Simulation summary

Q: What does DFT (r2SCAN) give for Ag2HgSiSe3Te (Cm)?
A: The cell volume per atom is 27.1 Å3/atom.

Task: estimate the DFT (LDA) result for Cu₅Ni (C2/m, No. 12).
Answer: cell volume per atom 10.6 Å3/atom

In experiments on Cu2PbO2 (C2/c), the volume is 15.08 Å³/atom (diffraction).
Q: What does WC give for Cu₂PbO₂ (I4₁/amd, No. 141)?
A: The cell volume per atom is 14.7 Å3/atom.

Task: estimate the PET-OMat-S (machine-learned potential) result for KNaTiF6 (P312).
Answer: cell volume per atom 17.3 Å3/atom

In experiments on WO3 (P4/nmm), the volume is 13.83 Å³/atom (diffraction).
Q: What does optB88-vdW give for WO3 (P4/nmm)?
A: The cell volume per atom is 14.0 Å3/atom.

Task: estimate the DFT (PBEsol) result for Au₂ScBa (P4/mmm, No. 123).
Answer: cell volume per atom 23.5 Å3/atom

Task: estimate the hybrid DFT (HSE06) result for TaTi₃ (Cmcm, No. 63).
Answer: cell volume per atom 17.4 Å3/atom

Task: estimate the GFN1-xTB (tight binding) result for InGaP2 (P3m1) (-0.75% uniaxial strain along [1-100]).
Answer: cell volume per atom 24.0 Å3/atom

Measurements on unstrained Si (Fd-3m) find a volume of 20.02 Å³/atom (diffraction).
Q: What does DFT (r2SCAN) give for hexagonal diamond elemental silicon ((0001)-plane biaxial strain: -0.75%)?
A: The cell volume per atom is 19.9 Å3/atom.

Task: estimate the r²SCAN0 result for Zn₃Be₂SSe₄ (R3m, No. 160) (under an applied pressure of 2 GPa).
Answer: cell volume per atom 19.3 Å3/atom

Task: estimate the r²SCAN+rVV10 result for BiTl₂YSeS₃ (Pm, No. 6).
Answer: cell volume per atom 27.0 Å3/atom

In experiments on B6Si (Pm-3m), the volume is 10.06 Å³/atom (diffraction).
Task: estimate the DFT (r2SCAN) result for B₆Si (R3̄m, No. 166).
Answer: cell volume per atom 9.3 Å3/atom

Experiment gives unstrained SiO2 (P3121) a volume of 12.58 Å³/atom (diffraction).
Q: What does non-SCC DFTB (tight binding) give for beta-cristobalite silicon dioxide (I4̄2d, No. 122) (uniaxial strain ∥ [100]: +3%)?
A: The cell volume per atom is 14.6 Å3/atom.

Task: estimate the rVV10 result for BiMgSbF₁₂ (P1, No. 1).
Answer: cell volume per atom 13.7 Å3/atom

Task: estimate the PET-MAD-S 1.6 (machine-learned potential) result for Cu₃Rh₂ (R3̄m, No. 166) ((0001)-plane biaxial strain: +1%).
Answer: cell volume per atom 12.8 Å3/atom

Q: What does DFT (r2SCAN) give for TaHfTiGe₆ (P2, No. 3) (under an applied pressure of 1.5 GPa)?
A: The cell volume per atom is 16.2 Å3/atom.

Q: What does DFT (r2SCAN) give for Mg₂KCsAs₂ (P4mm, No. 99)?
A: The cell volume per atom is 29.5 Å3/atom.

Q: What does MACE-MPA-0 (machine-learned potential) give for Cd₃S₂Te (Imm2, No. 44)?
A: The cell volume per atom is 29.3 Å3/atom.

Q: What does PBEsol+SOC give for SbRh₃ (Pm3̄m, No. 221) ((001)-plane biaxial strain: -2.4%)?
A: The cell volume per atom is 14.6 Å3/atom.

Q: What does PET-MAD-S 1.6 (machine-learned potential) give for CaGeTe₂ (P1, No. 1)?
A: The cell volume per atom is 30.8 Å3/atom.

Measurements on unstrained CaSnO3 (R-3) find a volume of 13.29 Å³/atom (diffraction).
Q: What does DFT (PBEsol) give for calcium tin oxide (R3̄, No. 148) ((0001)-plane biaxial strain: -1%)?
A: The cell volume per atom is 13.2 Å3/atom.

Task: estimate the DFT (r2SCAN) result for Cd₂ZnMgTe₂Se₂ (Cm, No. 8).
Answer: cell volume per atom 29.8 Å3/atom

Q: What does HSE12 give for CdAg₂SiSSe₃ (Cm, No. 8) ((001)-plane biaxial strain: +2%)?
A: The cell volume per atom is 25.3 Å3/atom.

Task: estimate the rev-vdW-DF2 result for Al₃InN₂As₂ (P3m1, No. 156) (under an applied pressure of 5 GPa).
Answer: cell volume per atom 17.0 Å3/atom

Q: What does PET-MAD-S 1.6 (machine-learned potential) give for Al8Si (I4/mmm)?
A: The cell volume per atom is 15.7 Å3/atom.

Q: What does DFT (PBEsol) give for W₂Nb₅ (R3̄m, No. 166)?
A: The cell volume per atom is 16.9 Å3/atom.

Experiment gives Ir3Ti (Pm-3m) a volume of 14.21 Å³/atom (diffraction).
Q: What does DFT (PBEsol) give for L12 Ir₃Ti?
A: The cell volume per atom is 14.1 Å3/atom.

Q: What does HSE03 give for V5Mo2 (I4/mmm) (at 10 GPa)?
A: The cell volume per atom is 13.1 Å3/atom.

Q: What does DFT (PBEsol) give for AlSbF₆ (C2/m, No. 12)?
A: The cell volume per atom is 15.0 Å3/atom.

Experimentally, unstrained W2B (I4/mcm) has a volume of 12.26 Å³/atom (diffraction).
Task: estimate the hybrid DFT (HSE06) result for tungsten hemiboride (I4/mcm, No. 140) (uniaxial strain ∥ [100]: +1.5%).
Answer: cell volume per atom 12.3 Å3/atom

Q: What does DFT (PBEsol) give for V3CN2 (Immm)?
A: The cell volume per atom is 8.6 Å3/atom.

Task: estimate the DFT (PBEsol) result for Ir2AuZn3 (P4/mmm).
Answer: cell volume per atom 14.0 Å3/atom